[BEEF-vdW] HfTiTa2Ge2 in I4mm, No. 107: average volume per atom = 18 A^3/atom
[r2SCAN-L] BP (boron monophosphide) in P42/mnm, No. 136: average volume per atom = 12 A^3/atom; vs observed: BP (F-43m): volume 11.77 Å³/atom (diffraction)
[DFT-HSE06] Hf3Zr3FeSn2 in P-62m: average volume per atom = 21 A^3/atom
[DFT-r2SCAN] BaAsP2 in P-1: average volume per atom = 26 A^3/atom
[PET-MAD-S 1.6 (machine-learned potential)] Cs2AgGaCl6 in Fm-3m, No. 225: average volume per atom = 27 A^3/atom
[DFT-PBEsol] NaLiO2 in Cm, No. 8: average volume per atom = 10 A^3/atom
[PET-OMat-S+D3(BJ) (machine-learned potential)] Ti3Br2Cl4 in P1, No. 1: average volume per atom = 20 A^3/atom
[DFT-r2SCAN] Co8Au in I4/mmm, No. 139: average volume per atom = 12 A^3/atom
[DFT-HSE06] Ni2PtAuBi6 in Pm, No. 6: average volume per atom = 24 A^3/atom
[DFT-PBEsol] Ta2TiNb3W8Cr2 in Pm, No. 6: average volume per atom = 16 A^3/atom
[r2SCAN+D3(BJ)] In3SbTe6 in Pm, No. 6: average volume per atom = 32 A^3/atom
[DFT-PBEsol] Cd2Hg2ZnS5 in Cm: average volume per atom = 24 A^3/atom
[PET-MAD-S 1.6 (machine-learned potential)] Pb3GeSi14C2 in Pm, No. 6: average volume per atom = 21 A^3/atom
[PET-OMat-S (machine-learned potential)] Sc5PAs4 in Immm, No. 71: average volume per atom = 20 A^3/atom
[DFT-r2SCAN] TaNbCo4 in Cmc21, No. 36 (remark: doubtful): average volume per atom = 13 A^3/atom
[r2SCAN+rVV10] K2CuNbSe4 in Fddd, No. 70: average volume per atom = 28 A^3/atom